{"formula": "Na5WNO4", "sg": "Cmc2_1, No. 36", "case": "nitrogen-site phosphorus (P(N)), 1 of 4 replaced", "xc": "HSE06", "calculated max. energy gap near EF [eV]": 3.701, "calculated energy of the lowest unoccupied state relative to the highest occupied state [eV]": 3.701}
{"formula": "ordered Mg0.625Cd0.375S", "sg": "P-4, No. 81", "xc": "HSE06", "calculated max. energy gap near EF [eV]": 3.521, "calculated energy of the lowest unoccupied state relative to the highest occupied state [eV]": 3.521}
{"formula": "AgCd2AlTe4", "sg": "I-42m, No. 121", "case": "tellurium-site phosphorus (P(Te)), 1 of 16 replaced", "xc": "r²SCAN+D3(BJ)", "calculated max. energy gap near EF [eV]": 1.407, "calculated energy of the lowest unoccupied state relative to the highest occupied state [eV]": 0.000}
{"formula": "Ta2VO6", "sg": "C2/m, No. 12", "case": "neutral oxygen-site vacancy (v(O)) (next to 1 Ta), calculated in a cell of 36 atoms", "xc": "r²SCAN+D3(BJ)", "calculated max. energy gap near EF [eV]": 0.551, "calculated energy of the lowest unoccupied state relative to the highest occupied state [eV]": 0.551}
{"formula": "enargite-type copper selenophosphate", "case": "phosphorus-site tin (Sn(P)), 1 of 4 replaced", "measured": "undoped Cu3PSe4 (Pmn21): band gap = 1.35 eV (optical band gap)", "xc": "r²SCAN+rVV10", "calculated max. energy gap near EF [eV]": 0.227, "calculated energy of the lowest unoccupied state relative to the highest occupied state [eV]": 0.000}
{"formula": "RbLiSiF6", "sg": "P312, No. 149", "xc": "HSE06", "calculated max. energy gap near EF [eV]": 9.239, "calculated energy of the lowest unoccupied state relative to the highest occupied state [eV]": 9.239}
{"formula": "Al3B2N5", "sg": "R3m, No. 160", "case": "neutral nitrogen-site vacancy (V(N)) (site 5 of 5), calculated in a cell of 40 atoms", "xc": "HSE06", "calculated max. energy gap near EF [eV]": 2.486, "calculated energy of the lowest unoccupied state relative to the highest occupied state [eV]": 0.432, "total spin moment ms of the cell [μB]": 1, "largest on-site spin moment [μB]": 0.062}
{"formula": "Rb2MnF5", "sg": "P4/mmm, No. 123", "xc": "HISS", "remark": "doubtful", "calculated max. energy gap near EF [eV]": 5.454}
{"formula": "cinnabar-type mercuric telluride", "case": "mercury-site calcium (Ca(Hg)), 16.7% Ca substitution", "measured": "undoped HgTe (phase not stated): band gap = 0.0 eV (zero-gap material)", "xc": "HSE12", "calculated max. energy gap near EF [eV]": 1.759, "calculated energy of the lowest unoccupied state relative to the highest occupied state [eV]": 1.759}
{"formula": "H4MnO2Br2", "sg": "C2/m, No. 12", "xc": "HSE06", "remark": "not the ground state", "calculated max. energy gap near EF [eV]": 4.538, "calculated energy of the lowest unoccupied state relative to the highest occupied state [eV]": 4.538, "largest on-site spin moment [μB]": 4.575}
{"formula": "GaAl5As3Sb3", "sg": "Cm", "xc": "SCAN+rVV10", "calculated max. energy gap near EF [eV]": 0.899, "calculated energy of the lowest unoccupied state relative to the highest occupied state [eV]": 0.899}
{"formula": "AlBAs2", "sg": "P-4m2", "case": "Si substituting for B, 1 in 8", "xc": "HSE06", "calculated max. energy gap near EF [eV]": 0.957, "calculated energy of the lowest unoccupied state relative to the highest occupied state [eV]": 0.000}
{"formula": "dilithium peroxide (LiO)", "sg": "C2/m, No. 12", "measured": "LiO (P63/mmc): optical gap = 3.0 eV (powder, 295 K, UV/Vis diffuse reflectance)", "xc": "RS-DDH", "calculated max. energy gap near EF [eV]": 7.133, "calculated energy of the lowest unoccupied state relative to the highest occupied state [eV]": 7.133}
{"formula": "Li2YBiTe4", "sg": "P2/m, No. 10", "xc": "mBEEF", "calculated max. energy gap near EF [eV]": 1.439, "calculated energy of the lowest unoccupied state relative to the highest occupied state [eV]": 1.439}
{"formula": "In2Ga2BAs5", "sg": "I-4m2, No. 119", "xc": "HSE06", "calculated max. energy gap near EF [eV]": 0.588, "calculated energy of the lowest unoccupied state relative to the highest occupied state [eV]": 0.588}
{"formula": "gallium monosulfide (GaS)", "sg": "R-3m, No. 166", "case": "gallium-site sodium (Na(Ga)), 1 of 14 replaced", "measured": "GaS (3-layer polytype, R-3m): band gap = 2.55 eV (film, room-temperature photoluminescence)", "xc": "B3LYP", "calculated max. energy gap near EF [eV]": 1.966, "calculated energy of the lowest unoccupied state relative to the highest occupied state [eV]": 1.966}
{"formula": "cadmium indium oxide (CdIn2O4)", "sg": "I4_1/amd, No. 141", "case": "cadmium-site tin (Sn(Cd)), 1 of 4 replaced", "xc": "r2SCAN", "calculated max. energy gap near EF [eV]": 0.718, "calculated energy of the lowest unoccupied state relative to the highest occupied state [eV]": 0.150}
{"formula": "Li2AgMnCl6", "sg": "P1, No. 1", "xc": "HISS", "calculated max. energy gap near EF [eV]": 2.253, "largest on-site spin moment [μB]": 3.899}
{"formula": "Ga2Se3", "sg": "C2/m", "case": "Ge substituting for Ga (4-fold site), 1 in 12", "measured": "undoped Ga2Se3 (phase not stated): band gap = 1.9 eV", "xc": "PBEsol+D3", "calculated max. energy gap near EF [eV]": 0.622, "calculated energy of the lowest unoccupied state relative to the highest occupied state [eV]": 0.000}
{"formula": "AgCu2BiF8", "sg": "I422, No. 97", "xc": "HSE06", "remark": "doubtful", "calculated max. energy gap near EF [eV]": 3.662}
{"formula": "AgHgSI", "sg": "Pmma, No. 51", "case": "iodine-site selenium (Se(I)) (6-fold site), 1 of 8 replaced", "xc": "MS0", "calculated max. energy gap near EF [eV]": 1.043, "calculated energy of the lowest unoccupied state relative to the highest occupied state [eV]": 0.250}
{"formula": "BeGaAlSe4", "sg": "I-4, No. 82", "case": "aluminum-site indium (In(Al)), 1 of 8 replaced", "xc": "vdW-DF-cx", "calculated max. energy gap near EF [eV]": 1.641, "calculated energy of the lowest unoccupied state relative to the highest occupied state [eV]": 1.641}
{"formula": "SrRu2O6", "sg": "P-31m, No. 162", "case": "oxygen-site carbon (C(O)), 16.7% C substitution", "measured": "undoped SrRu2O6 (P-31m): band gap = 0.4 eV (single crystal, 10 K, Ru L3 RIXS)", "xc": "mBEEF", "calculated max. energy gap near EF [eV]": 0.583}
{"formula": "wurtzite zinc(II) selenide", "measured": "band gap = 2.8 eV (wurtzite, 0 K, direct)", "xc": "LDA", "calculated max. energy gap near EF [eV]": 1.035, "calculated energy of the lowest unoccupied state relative to the highest occupied state [eV]": 1.035}